tetragonal LaVO4 in I41/amd was studied in PET-OMAD-S (machine-learned potential), where its volume per atom equals 15 A^3/atom. In experiments on LaVO4 (P21/c), the volume is 13.90 Å³/atom (293 K, diffraction). Within PBEsol, ZrGaAl2 in I4/mmm, No. 139 is found to have a formation enthalpy of -0.5 eV atom⁻¹. Within PET-MAD-S 1.6 (machine-learned potential), ordered In0.4Ga0.2Al0.4P in I-4m2, No. 119 is found to have a formation enthalpy of -0.5 eV atom⁻¹. Within BLYP, Sr2AuP in R3m, No. 160 is found to have a formation enthalpy of -1.1 eV atom⁻¹. Within PBEsol, La3CuSnSe7 in P63, No. 173 (-2.4% biaxial strain in the (0001) plane) is found to have a volume per atom of 25 A^3/atom. Within PET-OMat-S (machine-learned potential), Ga3Al2Bi2Sb3 in C2, No. 5 is found to have a transverse elastic wave velocity in the polycrystal of 2.161 km s⁻¹ and a Debye temperature from elastic constants of 225.9 K. LiCd2GaS4 in I-42m, No. 121 was studied in HSE03 (remark: without LO-TO splitting), where its highest phonon wavenumber at q = 0 (without LO–TO splitting) equals 339 cm-1. Within r2SCAN, SnHg4Se4Te in R3m, No. 160 (remark: doubtful: it includes the strain energy of another functional's geometry) is found to have a formation enthalpy of -0.2 eV atom⁻¹. Within HSE06, YCu2Al3 in P6/mmm is found to have a mean density of states in a window of roughly ±0.2 eV centred on E_F of 0.214 states/eV per atom. CaMg2In2N4 in Cm was studied in PBEsol (remark: without LO-TO splitting), where its highest phonon wavenumber at q = 0 (without LO–TO splitting) equals 663 cm-1. Within PET-OMat-S (machine-learned potential), Al2Ni3In in R-3m, No. 166 is found to have an elastic constant C44 of 36.92 GPa, a ν_H of 0.352, a polycrystalline longitudinal sound velocity of 5.215 km s⁻¹, a transverse elastic wave velocity in the polycrystal of 2.491 km s⁻¹ and a Debye temperature from elastic constants of 343.1 K. Within optB86b-vdW, ordered Mg1.5Hg0.5MnS3 in P3m1, No. 156 (remark: not the ground state) is found to have a magnetic moment of 0.8 μB/atom.